Computed values

Formula	Symmetry	Case	Functional	Remark	Result	measured
hafnium triselenide	P21/m	applied [100]–[010] shear of +2.25%	r²SCAN+D3(BJ)	-	frequency of the lowest Γ-point optical mode (negative values denote imaginary frequencies) 49.39 cm-1	-
Sc2CuAgS4	I-42m	-	r²SCAN	-	calculated electronic band gap 1.6 eV	-
MoWTaC3	R3	-	HSE12s	-	cell volume per atom 11 Å³/atom	-
Zn2Mg2S3Se	Pm	uniaxial strain ∥ [010]: +0.8%	r²SCAN-L	-	cell volume per atom 22 Å³/atom	-
NaBeAs	P4/nmm	-	r²SCAN	-	lattice thermal conductivity (κxx + κyy + κzz)/3 at room temperature 8.683 W/m·K; lattice contribution to the thermal conductivity normal to the c axis at room temperature 11.24 W/m·K; mean κ_lat of the monoisotopic crystal at room temperature 8.683 W/m·K	-
SnZnCs2Te4	I-42m	-	GGA-PBEsol	-	frequency of the lowest Γ-point optical mode (negative values denote imaginary frequencies) 38.19 cm-1	-
AuNiMg2	Fm-3m	lattice parameters set to Mg2NiCu values	revTPSS	-	DOS near EF (about ±0.2 eV) 0.396 states/eV per atom; ⟨vF⟩ 8.522 10⁵ m/s; maximum local spin moment 0.000 μ_B	-
W2SnP	P4mm	-	PET-OMAD-S (machine-learned potential)	-	cell volume per atom 16 Å³/atom	-
Al3BP3Sb	Pmm2	-	r²SCAN+D3(BJ)	-	DOS near EF (about ±0.4 eV) 0.065 states/eV per atom	-
Al3Sb2As	Cm	-	GGA-PBEsol	-	frequency of the lowest Γ-point optical mode (negative values denote imaginary frequencies) 45.37 cm-1	-
InTa3C	Cmcm	-	optB88-vdW	-	calculated electronic band gap 0.0 eV	-
magnesium nitride	R-3c	uniaxial strain ∥ [0001]: +0.5%	PET-MAD-S 1.6+D3(BJ) (machine-learned potential)	-	cell volume per atom 12 Å³/atom	-
CaZn2Ge2	C2/m	-	rVV10	-	DOS near EF (about ±0.2 eV) 0.176 states/eV per atom	-
chalcopyrite ZnGeSb2	I-42d	+3% biaxial strain in the (001) plane	GGA-PBEsol	-	frequency of the lowest Γ-point optical mode (negative values denote imaginary frequencies) 48.94 cm-1	-
Au4PdSn3	Pmm2	-	r²SCAN+SOC	-	calculated electronic band gap 0.0 eV	-
Na4RaP2	R-3m	-3% uniaxial strain along [1-100]	N12-SX	-	cell volume per atom 25 Å³/atom	-
Al3PtRu2	Cmmm	-	PET-OMAD-S (machine-learned potential)	without LO-TO splitting	maximum zone-center phonon frequency (no LO-TO splitting) 350 cm-1	-
Al4GaN5	Immm	-	HSE	-	calculated lowest direct bandgap 4.914 eV	-
Cs3TaTe2Po2	Fmm2	-	optB88-vdW	-	cell volume per atom 50 Å³/atom	-
Hf3WTe8	P-6m2	-	rVV10	-	E_f -0.4 eV atom⁻¹	-
Zn2AgPd2Ca	P-3m1	-	r²SCAN	-	DOS near EF (about ±0.2 eV) 0.371 states/eV per atom	-
Al2Ga2In3P7	R3m	-	HSE	-	cell volume per atom 23 Å³/atom	-
rubidium tetrachlorocadmate	I4/mmm	-	r²SCAN	-	frequency of the lowest Γ-point optical mode (negative values denote imaginary frequencies) 40.84 cm-1; average ε∞ 2.636; directionally averaged long-wavelength refractive index 1.624; extraordinary minus ordinary refractive index -0.024	-
HfSnS4	P3m1	+4.5% uniaxial strain along [1-100]	HSE06+D3	-	calculated lowest direct bandgap 2.640 eV; energy relative to the unstrained structure 17.55 meV per atom; σ (uniaxial, tension positive) 5.354 GPa	-
barium aluminate	P6322	-	GGA-PBEsol	-	frequency of the lowest Γ-point optical mode (negative values denote imaginary frequencies) 39.69 cm-1	-
NaAcSbH	P-6m2	+1% uniaxial strain along [0001]	rVV10	-	frequency of the lowest Γ-point optical mode (negative values denote imaginary frequencies) 61.41 cm-1	-
pyrite-type magnesium peroxide	-	-3% biaxial strain parallel to (001)	r²SCAN+rVV10	-	energy relative to the unstrained structure 18.66 meV per atom; avg. in-plane stress (+ = tension) -10.76 GPa	-
B2 CoGa	Pm-3m	-1% uniaxial strain along [001]	r²SCAN	-	cell volume per atom 11 Å³/atom	unstrained CoGa (Pm-3m): volume = 11.98 Å³/atom (diffraction)
SnSc2Si3O11	P1	-	HSE06+D3(BJ)	-	bulk elastic modulus 49 GPa	-
ScNbCo4	F-43m	+1% biaxial strain in the (110) plane	HSE	-	calculated electronic band gap 0.0 eV	-
MgBi2O6	P42/mnm	+0.5% biaxial strain in the (001) plane	GGA-PBEsol	without LO-TO splitting	maximum zone-center phonon frequency (no LO-TO splitting) 637 cm-1	-
WNi3TiHf	R3m	-	LDA	-	DOS near EF (about ±0.4 eV) 1.190 states/eV per atom	-